First-principles data

[r2SCAN] Nb2CuAl3 (R-3m): elastic shear modulus = 126 GPa, Young's modulus of elasticity = 301 GPa
[r2SCAN] Ba3Sr4O7 (R-3m): elastic shear modulus = 48 GPa, Young's modulus of elasticity = 121 GPa
[r2SCAN] V15WC8 (Cm): elastic shear modulus = 115 GPa, Young's modulus of elasticity = 298 GPa
[r2SCAN] Cs2Au3Sn2 (P21/c): elastic shear modulus = 8 GPa, Young's modulus of elasticity = 22 GPa
[r2SCAN+rVV10] half-Heusler ZrNiBi: elastic shear modulus = 48 GPa, Young's modulus of elasticity = 127 GPa
[r2SCAN] AgBiI4 (Imma): elastic shear modulus = 5 GPa, Young's modulus of elasticity = 13 GPa
[r2SCAN] Ca3Pd6Ga2 (Im-3m): elastic shear modulus = 38 GPa, Young's modulus of elasticity = 100 GPa
[r2SCAN] BaAg2GeTe4 (I222): elastic shear modulus = 11 GPa, Young's modulus of elasticity = 29 GPa
[r2SCAN] zeta′-Au5Sn: elastic shear modulus = 17 GPa, Young's modulus of elasticity = 48 GPa; vs experiment: Young's modulus 76 GPa (nanoindentation)
[r2SCAN+rVV10] Sc3MgO (Pm-3m): elastic shear modulus = 69 GPa, Young's modulus of elasticity = 166 GPa
[r2SCAN+rVV10] Ge2SiSe6 (C2/c): elastic shear modulus = 17 GPa, Young's modulus of elasticity = 42 GPa
[r2SCAN+rVV10] BiSiTe3 (R-3): elastic shear modulus = 13 GPa, Young's modulus of elasticity = 34 GPa
[PBEsol] 211 MAX phase Ta2AlC: elastic shear modulus = 131 GPa, Young's modulus of elasticity = 323 GPa; vs experiment: shear modulus 121 GPa (polycrystal, experiment), Young's modulus 292 GPa (polycrystal, experiment)
[r2SCAN] ScTi4N5 (C2/m): elastic shear modulus = 192 GPa, Young's modulus of elasticity = 468 GPa
[r2SCAN] BaSn2P2 (R-3m): elastic shear modulus = 33 GPa, Young's modulus of elasticity = 79 GPa
[r2SCAN+rVV10] AgZn2AlSe4 (I-4): elastic shear modulus = 23 GPa, Young's modulus of elasticity = 62 GPa
[r2SCAN] BaIr2Si2 (P21/c): elastic shear modulus = 49 GPa, Young's modulus of elasticity = 131 GPa
[r2SCAN] HfTi3N4 (Pm-3m): elastic shear modulus = 190 GPa, Young's modulus of elasticity = 467 GPa
[r2SCAN] LaNi2GeAs (P4/nmm): elastic shear modulus = 62 GPa, Young's modulus of elasticity = 160 GPa
[r2SCAN] PmAu5 (F-43m): elastic shear modulus = 26 GPa, Young's modulus of elasticity = 72 GPa
[r2SCAN+rVV10] Rh7VSe36Cl24 (P1): elastic shear modulus = 9 GPa, Young's modulus of elasticity = 23 GPa
[r2SCAN] SrGa2O4 (P21/c): elastic shear modulus = 38 GPa, Young's modulus of elasticity = 98 GPa
[r2SCAN] Sr8V6O19 (Pmmm): elastic shear modulus = 89 GPa, Young's modulus of elasticity = 224 GPa
[r2SCAN] TaW (Cmmm): elastic shear modulus = 77 GPa, Young's modulus of elasticity = 210 GPa
[r2SCAN+rVV10] CuSiAsTe (R3m): elastic shear modulus = 19 GPa, Young's modulus of elasticity = 53 GPa
[r2SCAN] Mn2Pd3 (Cmmm): elastic shear modulus = 65 GPa, Young's modulus of elasticity = 171 GPa
[r2SCAN+rVV10] NaYbS2 (R-3m): elastic shear modulus = 33 GPa, Young's modulus of elasticity = 82 GPa
[r2SCAN] cubic Ta2N3: elastic shear modulus = 81 GPa, Young's modulus of elasticity = 221 GPa
[r2SCAN] Li3Sc(BO3)2 (P21/c): elastic shear modulus = 54 GPa, Young's modulus of elasticity = 137 GPa
[r2SCAN+rVV10] RbBeBr3 (C2/m): elastic shear modulus = 8 GPa, Young's modulus of elasticity = 21 GPa
[r2SCAN+rVV10] AgGa3P2Te2 (P-4m2): elastic shear modulus = 28 GPa, Young's modulus of elasticity = 72 GPa
[r2SCAN+rVV10] Ba3Lu4O9 (R3): elastic shear modulus = 59 GPa, Young's modulus of elasticity = 152 GPa